## LiSrP [P63/mmc]
TPSS results
volume: 22.1 A^3/atom

## Zr3O [R-3c]
PBEsol results
volume: 17.4 A^3/atom
measured: volume 17.83 Å³/atom (diffraction)

## monoclinic Nb6W [C2/m, #12]
MACE-MPA-0 (machine-learned potential) results
volume: 17.9 A^3/atom

## hexagonal MgZn5 [P-6m2, #187]
r²SCAN results
volume: 15.3 A^3/atom

## orthorhombic CoSi [Pnma, #62], -0.5% [010] uniaxial strain
OFR2 results
volume: 11.3 A^3/atom

## orthorhombic Ba3Sr3Zn2 [Immm, #71]
WC results
volume: 38.9 A^3/atom

## CsYBiH [P3m1]
SCAN0 results
volume: 37.9 A^3/atom

## Ta3AlB8 [P6/mmm]
HSE06 results
volume: 9.0 A^3/atom

## WMo [P42/mmc]
SCAN+rVV10 results
volume: 15.8 A^3/atom

## tetragonal Cs2SeI4 [I4/mmm, #139], ε_biax = -1.5% in the (001) plane
LDA results
volume: 44.7 A^3/atom

## cubic CoMn [Pm-3m, #221]
r²SCAN results
volume: 11.5 A^3/atom

## zinc-blende LiI
PBEsol+SOC results
volume: 31.8 A^3/atom
measured: LiI (Fm-3m): volume 27.00 Å³/atom (diffraction)

## monoclinic La2Pt2SbAs [C2/m, #12]
vdW-DF-cx results
volume: 23.5 A^3/atom

## β-LiAl
BLYP results
volume: 16.6 A^3/atom

## hexagonal MgCN2 [P6_3/mmc, #194]
N12 results
volume: 10.6 A^3/atom

## orthorhombic ScAgAl [Amm2, #38]
HISS results
volume: 19.0 A^3/atom